First-principles data

trigonal TiS2 (P-3m1) | GFN1-xTB (tight binding) (remark: doubtful: it relaxed to a cell whose proportions differ from the given one's by over 8%) | average volume per atom: 17.3 Å³ per atom; vs experiment: volume = 19.14 Å³/atom (diffraction)
TlInBi2 (P4/mmm) | DFT-PBE | formation energy per atom: 0.02 eV atom⁻¹
orthorhombic GeSi2 (Imm2), under biaxial strain of +1.6% in the (001) plane | PW91 (remark: without LO-TO splitting) | highest phonon wavenumber at q = 0 (without LO–TO splitting): 458 cm-1
rhombohedral LaAlO3 (R-3c), +2% biaxial strain in the (11-20) plane | DFT (LDA) (remark: without LO-TO splitting) | highest phonon wavenumber at q = 0 (without LO–TO splitting): 745 cm-1
trigonal Zn2AsBr (P3m1) | DFT (LDA) (remark: without LO-TO splitting) | highest phonon wavenumber at q = 0 (without LO–TO splitting): 283 cm-1
rhombohedral ordered Hf0.2Zr0.4Ti0.4N (R3m) | DFT-PBEsol | lattice parameter a: 3.123 Å | c-axis length: 38.13 Å | ρ_calc: 8.144 g/cc | mean nearest-neighbour distance: 2.192 Å | shortest Ti–neighbor distance in the first coordination shell: 2.135 Å | maximum first-shell bond length around titanium: 2.179 Å
orthorhombic Li2CdSnS4 (Pmn2_1), under biaxial strain of +3% in the (010) plane | HSE06@PBE | calculated band gap: 2.71 eV; vs experiment: unstrained Li2CdSnS4 (orthorhombic, Pmn21): band gap = 3.26 eV
GeSiO4 (P63mc), at 20 GPa | DFT-PBE | calculated Eg^dir: 5.094 eV